DFT results

According to r²SCAN+U, Bi2FeO6Zn (Pm, No. 6) has a volume per atom of 13.2 A^3/atom.

As measured, MnGeO3 (Pbca) has a volume of 12.20 Å³/atom (diffraction). According to r²SCAN+U, MnGeO3 (C2/m) has a volume per atom of 11.1 A^3/atom.

At the r²SCAN+U level, Fe3O8Os (Cmmm, No. 65) shows a volume per atom of 10.6 A^3/atom.

At the DFT-PBE level, GdMnSi (P4/nmm, No. 129) shows a volume per atom of 18.7 A^3/atom.

In the lab, SrI2 (Pnma) shows a volume of 42.38 Å³/atom (diffraction). According to DFT-r2SCAN, strontium iodide (Pnma, No. 62) has a volume per atom of 39.6 A^3/atom.

According to DFT-r2SCAN, MgMnSe2 (Pmma) has a volume per atom of 20.2 A^3/atom.

According to r²SCAN+rVV10, Te5Th2 (P42/nmc, No. 137) has a volume per atom of 30.7 A^3/atom.

In experiments on KI (Fm-3m), the volume is 44.09 Å³/atom (diffraction). According to DFT-r2SCAN, potassium iodide (Pm-3m, No. 221) has a volume per atom of 39.5 A^3/atom.

According to r²SCAN+rVV10, BaCrSe3 (P21/c) has a volume per atom of 27.6 A^3/atom.

According to DFT-r2SCAN, Ac2AlMoO6 (Fm-3m, No. 225) has a volume per atom of 12.6 A^3/atom.

At the DFT-r2SCAN level, copper(I) perrhenate (I-4, No. 82) shows a volume per atom of 22.9 A^3/atom.

According to DFT-r2SCAN, U2Ta6N9 (C2/m) has a volume per atom of 11.8 A^3/atom.

In experiments on Br5Cs3Mn (I4/mcm), the volume is 39.83 Å³/atom (diffraction). At the DFT-PBE level, Br5Cs3Mn (I4/mcm, No. 140) shows a volume per atom of 42.5 A^3/atom.

According to r²SCAN+U, Mo2NaO4 (P-1, No. 2) has a volume per atom of 13.6 A^3/atom.

According to DFT-r2SCAN, K7Pb8 (R-3m, No. 166) has a volume per atom of 41.4 A^3/atom.

According to DFT-r2SCAN, Ir2P2Y (C2, No. 5) has a volume per atom of 17.7 A^3/atom.